Simulation summary

compound  symmetry  system  functional  remark  result  observed
TaWMo2S8  P3m1  on the lattice of TaWV2S8  vdW-DF-cx  -  DOS near EF (about ±0.4 eV) 0.183 states/eV per atom  -
MgCdS2  R3m, #160  -  r2SCAN  -  softest optical mode frequency at q = 0 (negative if unstable) 64.73 cm⁻¹; κl,avg (300 K) 12.99 W/m·K; lattice thermal conductivity κ⊥ (normal to c) at room temperature 14.90 W/m·K; lattice thermal conductivity in the c direction at room temperature 9.160 W/m·K; Tr(κL)/3 at room temperature with zero isotopic mass variance 13.51 W/m·K  -
SrSnSe2  Cm, #8  -  r2SCAN  -  calculated minimum direct band gap 0.669 eV  -
LiTiRuSb  F-43m, #216  -  r2SCAN  -  formation energy from the elements -0.6 eV per atom  -
Ti3NbAl2Ru6  C2/m  -  GAM  -  cell volume per atom 14 Å³ per atom  -
YInS2  R-3m, #166  -  WC  -  cell volume per atom 24 Å³ per atom  -
shandite-type Rh3In2S2  -  -  r2SCAN+D3(BJ)  -  formation energy from the elements -0.7 eV per atom  -
Rb2HgSe2  I4/mmm, #139  -  PBEsol  -  compression modulus 13 GPa  -
Sc3As2Se  Immm, #71  -  PET-OMAD-S (machine-learned potential)  -  softest optical mode frequency at q = 0 (negative if unstable) 105.1 cm⁻¹  -
ZrMoSi2  Pmm2, #25  -  PBEsol  without LO-TO splitting  top zone-centre optical mode 402 cm⁻¹  -
HfIrAl  F-43m  -  LDA  -  formation energy from the elements -0.7 eV per atom  -
Rh3Zn  P4/mmm, #123  -  LDA (VWN)  -  DOS near EF (about ±0.2 eV) 1.171 states/eV per atom  -
4H-tin(IV) sulfide  -  [1-100]–[11-20] shear strain: +0.75%  HSE06+D3  -  calculated Eg 2.3 eV  unstrained SnS2 (4-layer polytype, P63mc): band gap 2.22 eV (optical absorption)
AuBiOTe  Cmme, #67  -  HSE06  -  cell volume per atom 22 Å³ per atom  -
GeSi3O8  Cmmm, #65  -  G0W0+BSE  -  index of refraction at 589 nm (excitons included) 1.775  -
Cu2Ga2SO3  Cm, #8  -  r2SCAN  -  average distance from the Ga site to its first coordination shell 2.026 Å  -
BaMgC2O6  R-3, #148  -  HSE06  -  calculated Eg 6.4 eV  -
lanthanum aluminum oxide  Imma, #74  -  r2SCAN  -  softest optical mode frequency at q = 0 (negative if unstable) 13.14 cm⁻¹  -
silicon dioxide  R32, #155  under 5 GPa pressure  HSE06+BSE  -  binding energy of the lowest zero-momentum exciton 1.318 eV; index of refraction at 589 nm (excitons included) 1.530  SiO2 (quartz, P3121) at ambient pressure: refractive index 1.55 (average index); SiO2 (α-quartz, P3121) at ambient pressure: exciton binding energy 0.6 eV (single crystal, approximate, absorption edge minus first exciton peak)
W2IrPt  I4/mmm, #139  -  HSE12s  -  calculated Eg 0.0 eV  -
Ti3Mo3Ge2Si  P-62m, #189  +2% uniaxial deformation along [0001], cell otherwise fixed  HSE06  -  softest optical mode frequency at q = 0 (negative if unstable) 104.5 cm⁻¹  -
Hf3TaC4  Pmmm  -  r2SCAN  -  bulk resistivity at room temperature 15 micro-ohm cm  -
PtSn2  Pnnm, #58  -  LDA  -  DOS near EF (about ±0.2 eV) 0.464 states/eV per atom  -
Sc2TeS  R3m, #160  -  PET-OMat-S (machine-learned potential)  without LO-TO splitting  top zone-centre optical mode 323 cm⁻¹  -
RbAg3Te2  P-3m1, #164  +1.6% biaxial strain parallel to (0001), zero out-of-plane strain  LDA  doubtful: it relaxed to a cell whose proportions differ from the given one's by over 8%  strain-induced change in total energy 3.188 meV per atom; mean in-plane stress σ∥ (positive = tensile) 0.959 GPa  -
AuPbTeF  P4/nmm, #129  under 6 GPa pressure  HSE06  -  calculated Eg 0.9 eV  -
KRb3Pd2H4  Amm2, #38  -0.8% uniaxial deformation along [010]  r2SCAN  -  cell volume per atom 23 Å³ per atom  -
Sr3CaBr8  I4/mmm  +3% uniaxial strain along [001]  HSE06  -  lattice constant a 7.314 Å; cell parameter along the c axis 15.14 Å; crystallographic density Dx 3.865 g/cm3; avg. NN distance rNN 3.172 Å; shortest Br–neighbor distance in the first coordination shell 3.155 Å; longest Br bond length in the first coordination shell 3.846 Å  -
RhAl3  Pm-3n, #223  -  PBEsol+DMFT  -  largest long-lived d-shell local moment in the paramagnetic state 0.040 Bohr magnetons; instantaneous d-shell moment (maximum over sites) 1.147 Bohr magnetons; quasiparticle mass enhancement 1.041  -
inverse spinel Mg2SnO4  Imma  -  r2SCAN  -  calculated Eg 3.5 eV  -
Hf3ZrO8  P2/m, #10  -  r2SCAN  -  lattice constant a 4.846 Å; b-axis length 3.229 Å; cell parameter along the c axis 9.692 Å; crystallographic density Dx 8.263 g/cm3; avg. NN distance rNN 2.088 Å; interaxial angle β in the conventional cell 90.07 °  -
germanium(IV) fluoride  I-43m, #217  under 1 GPa pressure  HSE06+D3  doubtful: two programs disagree under rVV10  (V − V0)/V0 -8.818 %  -